- Al5PSb4 (space group I-4, #82), neutral antimony-on-aluminum antisite (Sb_Al) (next to 4 Sb), 40-atom host supercell: AM05 calculated maximum gap around the Fermi energy 0.734 eV, calculated gap between the highest occupied and lowest unoccupied levels 0.278 eV
- TaNb3N4 (space group Pmm2, #25): PBEsol compression modulus 348 GPa
- ScPb2BiO6 (space group P2_1/c, #14), tin at the bismuth position (Sn_Bi), 1/4 substitution: HSE06 calculated maximum gap around the Fermi energy 2.242 eV, calculated gap between the highest occupied and lowest unoccupied levels 0.000 eV
- ScAl4N5 (space group Cm), C substituting for N (site 4 of 5), 1 in 15: mTASK net spin magnetisation per cell 1 μB, maximum local spin moment 0.391 μB
- V2ZnN (space group P6_3/mmc, #194), (10-10) facet, 12.4 Å thick: PBEsol density of states within about 0.2 eV of the Fermi energy 0.627 states/eV per atom
- TiTcPtAl (space group F-43m), neutral Pt vacancy, 32-atom cell, from the pure elements: HSE06 (remark: doubtful: it includes the strain energy of another functional's geometry) formation energy 5.6 eV
- NaAgInGaTe4 (space group I-4): LMBJ me* 0.17 m_e
- Y3GeTe2 (space group C2/m): HSE06 density of states within about 0.4 eV of the Fermi energy 0.281 states/eV per atom
- In5Ga3As5Sb3 (space group Cm), neutral In interstitial, 48-atom cell: HSE06 calculated gap between the highest occupied and lowest unoccupied levels 0.000 eV
- Ti2Ir (space group I4/mmm, #139): r2SCAN a 3.066 Å, lattice constant c 9.763 Å
- Ag2In2SiSe6 (space group Cc, #9): DD-PBE0 calculated maximum gap around the Fermi energy 1.412 eV, calculated gap between the highest occupied and lowest unoccupied levels 1.412 eV [observed: band gap 1.76 eV (100 K, optical absorption edge)]
- Fe3Ni2 (space group Pmna), (100) surface, 8.0 Å film: LDA (remark: doubtful: it includes the strain energy of another functional's geometry) specific surface energy 3.0 J/m^2
- Ca2RuZn3 (space group R-3m), La substituting for Ca, 1 in 8: SG4 density of states within about 0.4 eV of the Fermi energy 0.541 states/eV per atom
- CaPbSn2Te2S2 (space group Imma): MACE-MPA-0 (machine-learned potential) Hill-averaged shear modulus GH 21.65 GPa, Hill Young's modulus EH 55.70 GPa, maximum zone-centre phonon frequency ω_max of the modelled cell 195.0 cm^-1, Poisson's ratio νH in the Hill approximation 0.286, vL (polycrystal) 3.611 km/s, S-wave velocity of the polycrystalline material 1.976 km/s
- Sc5ZrRh6 (space group Cmmm), (010) surface, 6.7 Å film: r2SCAN work function Φ 4.0 eV
- Ga3AsSb2 (space group Pmm2, #25), neutral arsenic interstitial (As_i), 24-atom supercell, elemental reference states: LDA (remark: doubtful: it includes the strain energy of another functional's geometry) formation energy 2.0 eV
- Ni3ZnAl2 (space group P4/mmm, #123), (110) facet, 8.1 Å thick: r2SCAN density of states within about 0.2 eV of the Fermi energy 0.462 states/eV per atom
- CoAgAl5 (space group Cm, #8): PBEsol net magnetic moment μ 0.1 Bohr magnetons per atom
- Ti3Si5C8 (space group R3m, #160), germanium at the silicon position (Ge_Si) (site 1 of 5), with 20% germanium: DSH+SOC calculated maximum gap around the Fermi energy 1.526 eV, calculated gap between the highest occupied and lowest unoccupied levels 1.526 eV
- Sr3Sn2O7 (space group Cmcm, #63), manganese at the tin position (Mn_Sn), 1/8 substitution: mBEEF net spin magnetisation per cell 3 μB, maximum local spin moment 2.809 μB
- AgBSe2 (space group I-42d, #122): PBEsol average volume per atom 19 Å³/atom
- LiBa2CuP2 (space group P-6m2, #187), (11-20) facet, 10.7 Å thick: LDA ionization potential (IP) 3.3 eV
- HfAlC2 (space group P4/mmm, #123), neutral vacant carbon site (Va_C) (next to 4 Al and 2 Hf), 32-atom host supercell: r2SCAN avg. 1NN radial relaxation around the defect (+ outward, − inward) 0.233 Å, maximum displacement of a host atom from its unrelaxed position 0.280 Å
- PtTeSeS3 (space group P-1): LDA (remark: doubtful: it includes the strain energy of another functional's geometry) excess enthalpy over a mechanical mixture of C2/m PtTeSe4 and C2/m PtTeS4 -2.070 meV atom⁻¹